{"compound": "SnTeS4", "space_group": "P1", "method": "PBE0", "calculated E_gap [eV]": 2.4}
{"compound": "GaAl2BP4", "space_group": "Imm2", "method": "r2SCAN", "density of states N(E) averaged over approximately EF ± 0.2 eV [states/eV per atom]": 0.229}
{"compound": "LuFeSi", "space_group": "Pnma", "system": "on the lattice of ScFeSi", "method": "r2SCAN", "mean nearest-neighbour distance [Å]": 2.434, "mean bond length between the Lu site and its 16 nearest neighbours [Å]": 2.972}
{"compound": "MgCdTeSe", "space_group": "P4/mmm", "method": "PBEsol", "density of states N(E) averaged over approximately EF ± 0.2 eV [states/eV per atom]": 0.160, "average vF [10⁵ m/s]": 4.215}
{"compound": "zinc-blende SiGe", "space_group": "F-43m", "system": "[001] axis strained uniaxially by -1%", "method": "rSCAN", "hole effective mass (harmonic mean over directions) [m_e]": 0.171, "strain energy Es [meV per atom]": 0.817, "uniaxial stress (tension positive) [GPa]": -1.207}
{"compound": "Ag-Cu-Ni-Sn compound Ag4CuNiSn2", "space_group": "Pm", "system": "[100] axis strained uniaxially by -1%", "method": "PBEsol", "density of states N(E) averaged over approximately EF ± 0.2 eV [states/eV per atom]": 0.367}
{"compound": "SiO2", "space_group": "P6_322", "system": "[1-100] axis strained uniaxially by -3%", "method": "HSE06", "average volume per atom [Å³ per atom]": 15, "experiment": "unstrained SiO2 (P3221): volume = 13.03 Å³/atom (diffraction)"}
{"compound": "magnesium ruthenium oxide Mg2Ru2O7", "space_group": "Fd-3m", "method": "LDA", "remark": "doubtful: it includes the strain energy of another functional's geometry", "E_f [eV per atom]": -1.8}